Computed values

At the PET-OMat-S (machine-learned potential) level, TaRu2 (Fd-3m, cubic) shows an atomic volume of 15.6 Å3/atom.
Experiment gives unstrained SiC (R3m) a volume of 10.35 Å³/atom (diffraction). According to RPBE, 4H-silicon carbide (P6_3mc, hexagonal) (biaxially strained by +1.5% in the (0001) plane) has an atomic volume of 11.0 Å3/atom.